Simulation summary

WMoO6 [Pmn21]
functional: rev-vdW-DF2
effective mass of electrons: 0.77 m_e

Li₅Al₄ [P3̄m1], (112̄0) surface plane, 6.7 Å thick film
functional: GGA-PBE
surface energy γ: 0.84 J/m^2

ZnCdC₂O₆ [R3̄]
functional: DFT-LDA
effective mass of electrons: 0.74 m_e

Mo₃Co₃SnGeSi₂ [Pm]
functional: GGA-PBEsol
density of states within about 0.4 eV of the Fermi energy: 0.911 states/eV per atom

ordered InP₀.₂As₀.₈ [I4̄m2], (100) surface plane, 8.6 Å thick film
functional: DFT-LDA
remark: doubtful: it includes the strain energy of another functional's geometry
surface energy γ: 0.65 J/m^2

CdZnTe2 [R3m], I substituting for Te (next to 3 Cd and 1 Zn), 1 in 14
functional: PET-MAD-S 1.6 (machine-learned potential)
energy of substitution: 0.16 eV

Hf3S5Se [R3]
functional: PET-OMat-S+D3(BJ) (machine-learned potential)
bulk modulus B_0: 38 GPa

HfZr₂N₃ [P2₁/m], (100) surface plane, 11.2 Å thick film
functional: GGA-PBE
mean distance to the closest neighbouring atom: 2.186 Å
film thickness (nucleus to nucleus): 9.912 Å
minimum interatomic distance: 2.037 Å

hcp Fe [P63/mmc], (0001) surface, 15.4 Å film
functional: MEAM (force field)
surface energy γ: 2.11 J/m^2
experiment: Fe (Im-3m): mean surface energy = 1.95 J/m² (in ultra high vacuum or helium)

Cu, (110) surface plane, 3.9 Å thick film
functional: PBE+D3
remark: doubtful: it includes the strain energy of another functional's geometry
surface energy γ: 2.23 J/m^2
experiment: Cu (Fm-3m): mean surface energy = 1.72 J/m² (polycrystal)

CoNiSi₄ [R3̄m], neutral vacant Ni site (Va_Ni), 24-atom simulation cell, with respect to the elemental phases
functional: SevenNet-0 (machine-learned potential)
ΔE_f: 1.98 eV

ordered Ga₂Se₁.₅S₁.₅ [P1]
functional: PBE+D4
remark: doubtful: it includes the strain energy of another functional's geometry
mixing enthalpy with respect to Cc Ga₂Se₃ and Cc Ga₂S₃: 8.176 meV atom⁻¹

Ruddlesden-Popper Sr₂TiO₄
functional: GGA-PBEsol
cell volume per atom: 13.5 Å³ per atom
experiment: volume = 13.58 Å³/atom (diffraction)

zincblende Sn₀.₅Ge₀.₅
functional: optB88-vdW
remark: doubtful
density of states within about 0.2 eV of the Fermi energy: 0.054 states/eV per atom

wurtzite InP, (101̄0) surface plane, 14.4 Å thick film
functional: PBE+D3
electron affinity χ: 4.29 eV
experiment: InP (F-43m): electron affinity = 4.38 eV (p-type)

SnGe₂Te₃ [Cm], neutral vacant Te site (Va_Te) (site 3 of 3), 24-site supercell
functional: HSE06@PBE
computed largest energy gap near the Fermi level: 0.269 eV
computed E_LUMO − E_HOMO: 0.269 eV